Computed values

[r²SCAN] tetragonal SiS2 (space group I-42d), (100) in-plane biaxial strain of +0.8%: length of lattice vector c = 8.764 Å, mass density = 2.264 g cm⁻³, average distance from each atom to its closest neighbor = 2.138 Å, minimum first-shell distance around Si = 2.137 Å, maximum first-shell Si–neighbour separation r_max = 2.140 Å, out-of-plane strain normal to (100) = -0.349 % [experiment: unstrained SiS2 (I-42d): a = 5.42, c = 8.718 Å (X-ray diffraction); unstrained SiS2 (orthorhombic, Ibam): density 2.04 g/cm³]
[HSE] rhombohedral ThCdNAs (space group R-3m), uniaxial strain ∥ [11-20]: -1.5%: length of lattice vector c = 33.06 Å, mass density = 8.695 g cm⁻³, average distance from each atom to its closest neighbor = 2.447 Å, minimum first-shell distance around Th = 2.288 Å, maximum first-shell Th–neighbour separation r_max = 2.480 Å, mean transverse normal strain = 0.443 %
[HSE06+D3] orthorhombic CuC2N3 (space group Cmcm), (001) in-plane biaxial strain of -2% (remark: doubtful: two programs disagree under rVV10): length of lattice vector c = 15.71 Å [experiment: CuC2N3 (Cmcm): a = 3.563, b = 6.111, c = 15.259 Å (293 K, powder X-ray diffraction, on the paper's own axes)]
[rVV10] trigonal InGeCrF6 (space group P3), uniaxial strain ∥ [11-20]: +0.75% (remark: doubtful): length of lattice vector c = 5.210 Å, minimum first-shell distance around Ge = 2.030 Å, maximum first-shell Ge–neighbour separation r_max = 2.036 Å
[r²SCAN] CaSr3S4 (space group P4/mmm), +1.5% biaxial strain in the (100) plane: length of lattice vector c = 12.09 Å, mass density = 3.303 g cm⁻³, average distance from each atom to its closest neighbor = 2.966 Å, minimum first-shell distance around Sr = 2.972 Å, maximum first-shell Sr–neighbour separation r_max = 3.106 Å, out-of-plane strain normal to (100) = -0.900 %
[r2SCAN+D3(BJ)] FeS (space group P4/nmm), +1% uniaxial strain along [100]: length of lattice vector c = 4.973 Å, mass density = 4.637 g cm⁻³, average distance from each atom to its closest neighbor = 2.141 Å, minimum first-shell distance around Fe = 2.141 Å, maximum first-shell Fe–neighbour separation r_max = 2.149 Å, mean transverse normal strain = -0.430 % [experiment: unstrained FeS (mackinawite, P4/nmm): a = 3.675, c = 5.03 Å (sulfur-deficient FeS1-x, x 0.04-0.07), density 4.3 g/cm³ (natural mineral, minor Ni, calculated from X-ray cell)]
[r²SCAN] In5As4Sb (space group R3m), +1.5% uniaxial strain along [11-20]: length of lattice vector c = 53.59 Å, mass density = 5.510 g cm⁻³, average distance from each atom to its closest neighbor = 2.661 Å, minimum first-shell distance around In = 2.637 Å, maximum first-shell In–neighbour separation r_max = 2.833 Å, mean transverse normal strain = -0.434 %
[r²SCAN] Li2HgGeS2Te2 (space group Fmm2) (remark: doubtful: two programs disagree under PBEsol): length of lattice vector c = 11.63 Å